Q: What does SCAN0 give for rhombohedral Cd1 In1 P1 Se1 in R3m, rhombohedral?
A: The calculated direct gap Eg,dir is 2.134 eV.

Task: estimate the r2SCAN result for hexagonal C1 F1 O3 Rb1 Sr1 in P-6m2, hexagonal ((10-10)-plane biaxial strain: -1%).
Answer: calculated direct gap Eg,dir 4.816 eV

Experimentally, unstrained Mg1 Te1 (zincblende, F-43m) has a band gap of 3.4 eV (direct, low temperature).
Task: estimate the PBEsol result for rhombohedral Mg1 Te1 in R3m, rhombohedral ((0001)-plane biaxial strain: +1%).
Answer: calculated direct gap Eg,dir 2.249 eV

Task: estimate the TASK result for monoclinic Al1 Nb1 O4 in P21/c, monoclinic.
Answer: calculated direct gap Eg,dir 2.674 eV

Task: estimate the HSE12s result for rhombohedral Al5 Bi2 P1 Sb2 in R3m, rhombohedral.
Answer: calculated direct gap Eg,dir 0.399 eV and harmonic average of the effective mass of holes over crystal directions 0.151 m₀

Task: estimate the RS-DDH result for Ca6PtO8 in Fm-3m.
Answer: calculated direct gap Eg,dir 4.528 eV

Task: estimate the LDA result for orthorhombic Br1 F1 O1 Sn2 in Cmme, orthorhombic.
Answer: calculated direct gap Eg,dir 1.675 eV

Task: estimate the HISS result for orthorhombic O7 Si2 Sr1 Ti1 in Cmcm, orthorhombic (+1.5% [001] uniaxial strain).
Answer: calculated direct gap Eg,dir 6.918 eV, elastic strain energy 2.367 meV atom⁻¹ and tension-positive uniaxial stress 4.097 GPa

Task: estimate the HSE06 result for orthorhombic Cl3 Cs2 Tl1 in Immm, orthorhombic ((001)-plane biaxial strain: -0.75%).
Answer: calculated direct gap Eg,dir 5.114 eV, elastic strain energy 0.341 meV atom⁻¹ and half-trace of the in-plane stress tensor (compression negative) -0.182 GPa

Measurements on unstrained In2 O3 (bixbyite, Ia-3) find an optical gap of 3.71 eV.
Q: What does evGW0@PBEsol give for orthorhombic In2 O3 in Pbcn, orthorhombic (-0.75% [010] uniaxial strain)?
A: The calculated direct gap Eg,dir is 1.963 eV.

Q: What does SG4 give for orthorhombic O4 Tl3 V1 in Imm2, orthorhombic?
A: The calculated direct gap Eg,dir is 2.441 eV.

Q: What does HLE17 give for orthorhombic Be3 Cd1 S3 Se1 in Pmm2, orthorhombic?
A: The calculated direct gap Eg,dir is 3.475 eV.

Q: What does r2SCANh give for Sn2H3Br in Cmcm?
A: The calculated direct gap Eg,dir is 1.705 eV.

In experiments on unstrained Bi2Se2Te (alloy, R-3m), the band gap is 0.25 eV (ARPES at 10-80 K).
Task: estimate the LDA (VWN) result for tetradymite-type Bi2Se2Te ((0001)-plane biaxial strain: +0.75%).
Answer: calculated direct gap Eg,dir 0.553 eV

Q: What does M06-SX give for monoclinic As1 Rb1 S2 in Cc, monoclinic ((010)-plane biaxial strain: +1%)?
A: The calculated direct gap Eg,dir is 3.108 eV.

Q: What does PBEsol give for orthorhombic Ga1 N3 Sc2 in Pmmm, orthorhombic (keeping the Sc2InN3 lattice)?
A: The calculated direct gap Eg,dir is 0.506 eV.

Task: estimate the HSE06 result for trigonal Ba1 Bi1 Mg2 Sb1 in P3m1, trigonal (keeping the SrMg2SbBi lattice).
Answer: calculated direct gap Eg,dir 1.733 eV

Q: What does optB86b-vdW give for orthorhombic Hg1 O4 S1 in Pmn21, orthorhombic?
A: The calculated direct gap Eg,dir is 1.886 eV.

Q: What does HSE06 give for tetragonal ordered K0.5Rb0.5MgBi in P4mm, tetragonal?
A: The calculated direct gap Eg,dir is 0.969 eV.

Experimentally, Ba2 O6 Sb1 Sc1 (Fm-3m) has a band gap of 4.2 eV (powder, diffuse reflectance).
Q: What does HSE06 give for cubic Ba2 O6 Sb1 Sc1 in Fm-3m, cubic?
A: The calculated direct gap Eg,dir is 5.510 eV.

Task: estimate the DD-RSH-CAM result for tetragonal Ag1 Al3 As2 Te2 in P-4m2, tetragonal.
Answer: calculated direct gap Eg,dir 1.874 eV

Task: estimate the r2SCAN+D4 result for rhombohedral NaH3N3C3O3Cl in R3m, rhombohedral.
Answer: calculated direct gap Eg,dir 5.424 eV

Q: What does PBEsol give for triclinic Al2 Se1 Te3 Zn1 in P1, triclinic?
A: The calculated direct gap Eg,dir is 1.641 eV.

Q: What does HISS give for rhombohedral F6 Mg1 Sn1 in R-3, rhombohedral?
A: The calculated direct gap Eg,dir is 9.103 eV.